Computed values

| Crystal | Symmetry | measured | Theory | Result |
|---|---|---|---|---|
| ISSc | Pmmn, No. 59 | - | LAK | lattice parameter along the a axis 3.971 Å; unit-cell parameter b 5.101 Å; lattice parameter c 9.237 Å |
| rock-salt EuS | Fm-3m, No. 225 | a = 5.96 Å (NaCl type) | RPBE | lattice parameter along the a axis 5.949 Å |
| AuSe | C2/m, No. 12 | a = 8.363 Å (powder X-ray diffraction, on the paper's own axes) | vdW-DF-cx | lattice parameter along the a axis 7.815 Å; unit-cell parameter b 3.741 Å; lattice parameter c 6.432 Å; unit cell parameter beta 108.89 degrees |
| In2Na2S6Si | Cc, No. 9 | - | r2SCAN+rVV10 | lattice parameter along the a axis 12.020 Å; unit-cell parameter b 7.758 Å; lattice parameter c 12.213 Å; unit cell parameter beta 108.63 degrees |
| pseudowollastonite-type O3SiSr | - | a = 12.305, b = 7.129, c = 10.861 Å (single crystal, single-crystal diffraction, on the paper's own axes) | HSE06 | lattice parameter along the a axis 12.371 Å; unit-cell parameter b 7.168 Å; lattice parameter c 10.898 Å; unit cell parameter beta 111.63 degrees |
| marcasite-type OsP2 | Pnnm | a = 5.101, b = 5.902, c = 2.918 Å (on the paper's own axes) | rev-vdW-DF2 | lattice parameter along the a axis 5.124 Å; unit-cell parameter b 5.927 Å; lattice parameter c 2.939 Å |
| O5Sb2 | C2/c, No. 15 | a = 12.65, b = 4.78, c = 5.42 Å (powder, X-ray diffraction, on the paper's own axes) | HSE06 | lattice parameter along the a axis 12.684 Å; unit-cell parameter b 4.801 Å; lattice parameter c 5.442 Å; unit cell parameter beta 103.66 degrees |
| O6RbTe2Y | Pnma, No. 62 | a = 13.728, b = 6.041, c = 8.632 Å (298 K, diffraction, on the paper's own axes) | vdW-DF-cx | lattice parameter along the a axis 13.504 Å; unit-cell parameter b 6.097 Å; lattice parameter c 8.417 Å |
| CaFe4Sb12 | Im-3, No. 204 | a = 9.14 Å (powder, 3 K, diffraction) | HSE06+D3 | lattice parameter along the a axis 9.053 Å |
| NaMnF3 | Pnma | a = 5.747, b = 8.004, c = 5.548 Å (diffraction, on the paper's own axes) | PBE | lattice parameter along the a axis 5.812 Å; unit-cell parameter b 8.094 Å; lattice parameter c 5.599 Å |
| wolframite-type MnMoO4 | P2/c, No. 13 | - | r2SCAN+D4 | lattice parameter along the a axis 4.723 Å; unit-cell parameter b 5.701 Å; lattice parameter c 4.933 Å; unit cell parameter beta 90.55 degrees |
| PtS | P4_2/mmc, No. 131 | a = 3.47, c = 6.11 Å (cooperite, tetragonal) | r2SCAN0 | lattice parameter along the a axis 3.489 Å; lattice parameter c 6.060 Å |